Simulation summary

formula	space group	functional	remark	result	expt.
Co3P2Ru	Pmn2_1	r2SCAN+rVV10	-	heat of formation -0.47 eV/atom	-
rock-salt AsY	Fm-3m	DFT-HSE06	-	heat of formation -1.77 eV/atom	formation enthalpy -77.4 kcal/mol (NaCl structure)
GeMn2	P-62m	DFT-r2SCAN	-	maximum on-site magnetic moment 3.41 Bohr magnetons; magnetic polarization J 1.73 T; Fermi-level spin polarization magnitude 61 %; magnetic energy difference ΔE = E_other − E_FM (lowest-energy other order) 57.6 meV per magnetic atom	-
AsLiSe	P2/c	DFT-r2SCAN	-	ρ 3.73 g/cc; E_coh per atom 3.04 eV/atom	-
HfO6Sn2	P-31m	r2SCANh	-	calculated electronic band gap 4.71 eV	-
CoF6Ni	P-1	r2SCAN+U	-	volume per atom 11.3 A^3/atom	-
BaCl6Sn	P6_3/m	r2SCAN+rVV10	-	net magnetization 0.00 Bohr magnetons per atom	-
O4PuV	I4_1/amd	DFT-r2SCAN	-	heat of formation -3.12 eV/atom	-
B1 MnO	-	r2SCAN+U	-	volume per atom 10.9 A^3/atom	volume 10.98 Å³/atom (diffraction)
BaSrPb2O6	P21/m	DFT-r2SCAN	-	volume per atom 15.3 A^3/atom	-
HLaSe	Pnma	DFT-PBE	-	net magnetization 0.00 Bohr magnetons per atom	-
TlCaCl3	Cmcm	DD-RSH-CAM with spin-orbit coupling	-	calculated DD-RSH-CAM minimum direct gap minus fundamental gap 0.28 eV	-
AgCl7Ta	P-1	DFT-r2SCAN	-	volume per atom 29.0 A^3/atom	-
CsSiCl3	Pm-3m	r2SCAN+rVV10	-	net magnetization 0.00 Bohr magnetons per atom	-
Zr2PSe2	R-3m	r2SCAN+rVV10	-	net magnetization 0.00 Bohr magnetons per atom	-
VOBr2	Imm2	r2SCAN+U+rVV10	the magnetic order is undecided	net magnetization 0.25 Bohr magnetons per atom	-